Simulation summary

ErNiSi₃ (001) surface [Cmmm], terminated by ErSi over NiSi₂; r²SCAN; work function φ 3.81 eV
C₄₅H₂₇EuO₆ (010) surface [P1], terminated by H (out of HC) over H, a half layer of C, a half layer of C, H, HC and C; r2SCAN+rVV10; work function φ 4.23 eV
Pd₅TlAs (001) surface [P4/mmm], terminated by PdTl over 2 Pd; r²SCAN; work function φ 4.13 eV
Tb₂FeGa₈ (100) surface [P4/mmm], terminated by Tb₂FeGa₃ over 5 Ga; r²SCAN; work function φ 3.54 eV
LaFe₂AsN (001) surface [Cmcm], terminated by LaAs over Fe; r²SCAN; work function φ 2.89 eV
NbFe6Al5 [Immm], (011) surface, ending in Fe over Al, Fe and Nb; r²SCAN; work function φ 4.27 eV
Ba₂PdPtIn₄ (100) surface [Amm2], terminated by In over BaPt; r²SCAN; work function φ 3.74 eV
Ca5Cu6O12 [P2/c], (120) surface, ending in 5 O over 2 O; r²SCAN; work function φ 4.24 eV
Mg₈ZnGa₂ (100) surface [C2/m], terminated by Mg over Ga, Mg and Mg; r²SCAN; work function φ 3.85 eV
D023-ZrGa₃ (001) surface, terminated by 2 Ga over Ga; r²SCAN; work function φ 4.43 eV
G-phase Hf₆Co₁₆Si₇ (111) surface, terminated by 3 Si over Co; r²SCAN; work function φ 4.85 eV
Pd5InSe [P4/mmm], (100) surface, ending in Pd3Se over Pd2In; r²SCAN; work function φ 4.78 eV
Zr₅AlPb₃ (101̄1) surface [P6₃/mcm], terminated by Pb over Zr; r²SCAN; work function φ 3.86 eV
Sc₁₆O₁₅ (101̄1) surface [R3̄m], terminated by a half layer of O over a half layer of Sc and 3 O; r²SCAN; work function φ 2.29 eV
BaRhIrO6 [P312], (0001) surface, ending in half a plane of Ba over 3 O; r²SCAN; work function φ 2.97 eV
Nb₉WO₂₅ (100) surface [C2], terminated by a half layer of O over NbO; r2SCAN+U; work function φ 4.53 eV
La2PdSb2 [P63mc], (10-10) surface, ending in Sb (out of La2Sb) over 2 La (out of La2Sb) and Pd2Sb2; r2SCAN+rVV10; work function φ 3.93 eV
CePdSb2 [P4/nmm], (100) surface, ending in CePdSb2 over CePdSb2; r²SCAN; work function φ 3.94 eV
Eu₃Al₂P₄ (110) surface [C2/c], terminated by AlP over Eu; r²SCAN; work function φ 2.89 eV
LaCu13 [Fm-3c], (110) surface, ending in Cu over 2 Cu; r²SCAN; work function φ 4.31 eV
ScCo2Si2 [I4/mmm], (001) surface, ending in half a plane of Sc over Si; r²SCAN; work function φ 3.26 eV
Ba₄Y₂Cu₆O₁₃ (011) surface [Pmmm], terminated by O (out of CuO₃) over Cu; r²SCAN; work function φ 5.02 eV
melonite (NiTe₂), (101̄0) slab, terminated by Te over Ni; r2SCAN+rVV10; work function φ 5.01 eV; vs expt.: NiTe2 (P-3m1): work function 4.5 eV (single crystal, (0001) face, 300 K, low-energy cutoff in two-photon photoemission)
ZrPtZn₅ (001) surface [P4/mmm], terminated by 2 Zn over Pt; r²SCAN; work function φ 3.52 eV